Computed values

When RbAlSi (space group P-6m2) is calculated with GAM, the cell volume per atom is 30 A^3/atom.
We ran HSE06 on LiLaAg₂P₂ (space group P-3m1) and found that its length of lattice vector a is 4.305 Å, its cell length c is 7.014 Å, its calculated density is 6.246 g/cm^3 and its average nearest-neighbor distance ⟨d_NN⟩ is 2.677 Å.
We ran AM05 on ordered Mo₀.₅W₁.₅Ta (space group P4/mmm) and found that its DOS within ~0.2 eV of E_F is 0.425 states/eV per atom.
We ran TASK on ScIn2AlN4 (space group Cmmm) and found that its calculated bandgap is 2.1 eV.
When MgScNO (space group P4/mmm) is calculated with HSEsol, the calculated bandgap is 1.9 eV.
We ran r2SCAN-L on In2SbGaAlAs5 (space group Cm) and found that its calculated bandgap is 0.4 eV.
We ran r2SCAN on Be₂SnSiP₄ (space group I-4) and found that its electron effective mass is 0.33 m_e.
When RhSn₂ (space group Fm-3m) is calculated with PBEsol, the cell volume per atom is 21 A^3/atom. Experiment gives RhSn2 (I4/mcm) a volume of 19.37 Å³/atom (diffraction).